r²SCAN+U predicts that Rb2KCrO4 [C2/m] has a ΔE_f of -1.98 eV/atom.
r²SCAN+rVV10 gives Pb2Tl2Sb2Te3 [P-3m1] (non-spin-polarized) a ΔE_f of -0.30 eV/atom.
r²SCAN gives ScHfCN [R-3m] a ΔE_f of -1.52 eV/atom.
r²SCAN predicts that Sr2Cu3 [R-3m] has a ΔE_f of 0.05 eV/atom.
r²SCAN+U gives Zr8Mo4O49P8 [P1] a ΔE_f of -2.84 eV/atom.
r²SCAN predicts that SnPtMgLi [F-43m] has a ΔE_f of -0.71 eV/atom.
r²SCAN predicts that AgLi2F6 [C2/m] has a ΔE_f of -1.96 eV/atom.
r²SCAN+rVV10 gives Rb2I3Br3 [Pmn21] a ΔE_f of -1.05 eV/atom.
r²SCAN+rVV10 predicts that L-SbOF [Pnma] has a ΔE_f of -1.91 eV/atom.
When IrSi (Pnma) is measured, the formation enthalpy is -127.6 kJ/mol, or -0.6612 eV/atom (powder, high-temperature mixing calorimetry). r²SCAN predicts that IrSi [P2_13] has a ΔE_f of -0.60 eV/atom.
r²SCAN gives V2Li3O5 [C2/m] a ΔE_f of -2.52 eV/atom.
PBE gives Be2H5P3O7 [Cm] a ΔE_f of -1.52 eV/atom.
r²SCAN gives Cu3CsO2 [P-3m1] a ΔE_f of -0.82 eV/atom.
r²SCANh predicts that CuCd2GaSe4 [I-42m] has a ΔE_f of -0.70 eV/atom.
PBE gives WSrO2N [Imma] a ΔE_f of -1.97 eV/atom.
r²SCAN gives Zn2PtY [Cmcm] a ΔE_f of -0.79 eV/atom.